orthorhombic KNaNbOF5 in #33 | r2SCAN | stiffness matrix element C44: 18.0 GPa | stiffness matrix element C55: 10.3 GPa | stiffness matrix element C66: 21.5 GPa
3R-MoS2 | r2SCAN+rVV10 and r2SCAN | stiffness matrix element C11: 234 GPa | stiffness matrix element C12: 61.9 GPa | stiffness matrix element C13: 13.2 GPa | stiffness matrix element C33: 43.9 GPa | stiffness matrix element C44: 15.6 GPa | stiffness matrix element C14: 3.8 GPa; vs experimental value: C33 = 48.3 GPa (extrapolated to the bulk, at room temperature, by Raman spectroscopy of interlayer modes, on thin flakes of 2 to 13 layers), C44 = 16.9 GPa (3-layer polytype, Raman interlayer shear modes)
tetragonal Cu2BeGeTe4 in #82 | r2SCAN+rVV10 and r2SCAN | stiffness matrix element C16: 0.1 GPa
orthorhombic MgV4O10 in #38 | r2SCAN+U and HSE06 | stiffness matrix element C44: 4.1 GPa | stiffness matrix element C55: 16.2 GPa | stiffness matrix element C66: 58.4 GPa